Simulation summary

Crystal, Space group, System, Functional, Remark, Result, lab value
Fe3Ni2, C2/m, -, PET-OMat-S (machine-learned potential), -, mean atomic volume 11 Å^3/atom, -
ordered GeS₀.₁₂₅Se₀.₈₇₅, #6, "+3% biaxial strain in the (001) plane, other dimensions held", LAK, -, mh* (harmonic average over directions) 0.498 m_e, -
calcite-type BO₃Sc, #167, -, PBEsol, without LO-TO splitting, maximum zone-center phonon frequency (no LO-TO splitting) 1220 cm-1, -
Mo₃NbSe₈, #25, "+3% uniaxial strain along [001], other dimensions held", r²SCAN+D3(BJ), -, N(E) within ~0.4 eV of EF 0.252 states/eV per atom; strain energy Es 9.365 meV/atom; uniaxial tensile stress (negative in compression) 4.868 GPa, -
CsGa₄H₄Sr, #10, -, PBEsol, -, crystallographic density Dx 4.644 g cm⁻³; average nearest-neighbor distance 1.871 Å; lattice parameter a 5.426 Å; lattice parameter b 4.381 Å; lattice constant c 7.573 Å; cell angle beta (conventional cell) 90.45 °, -
Ag₆AlPb, #25, -, MACE-MPA-0 (machine-learned potential), -, bulk elastic modulus 66 GPa, -
NaTlSb2Se4, C2/m, -1% uniaxial strain along [001], SevenNet-0 (machine-learned potential), -, strain energy Es 0.259 meV/atom; uniaxial tensile stress (negative in compression) -0.292 GPa, -
Ca₂CdGe, #69, -, vdW-DF-cx, -, N(E) within ~0.4 eV of EF 0.396 states/eV per atom, -
matlockite-type ClFSr, -, +2.4% biaxial strain in the (001) plane, PBEsol, -, strain energy Es 4.464 meV/atom; mean in-plane stress (negative in compression) 1.603 GPa, -
MgZnSe2, Pmc21, -, PBE, -, bulk elastic modulus 50 GPa, -
NaO3F, P213, -, revPBE, doubtful: it includes the strain energy of another functional's geometry, ΔEf -0.3 eV/atom, -
Li2Cr3VO8, C2/m, -, r2SCAN, -, largest on-site spin moment 2.820 Bohr magnetons, -
AlAsGaSb, #160, -1% uniaxial strain along [0001], PET-OMat-S (machine-learned potential), without LO-TO splitting, maximum zone-center phonon frequency (no LO-TO splitting) 314 cm-1, -
Y3AlO6, Cm, -2.4% biaxial strain in the (001) plane, HSE06@PBE, -, calculated Eg 5.7 eV, -
cubic O₃SrTi, #221, +0.75% biaxial strain in the (111) plane, PBEsol, without LO-TO splitting, maximum zone-center phonon frequency (no LO-TO splitting) 526 cm-1, "unstrained O3SrTi (cubic perovskite, Pm-3m): highest zone-centre phonon 546.1 cm⁻¹ (single crystal, 300 K, FTIR reflectivity)"
B2 HgTe, -, -, PW91, -, N(E) within ~0.2 eV of EF 0.808 states/eV per atom; average Fermi velocity 7.298 10⁵ m/s, -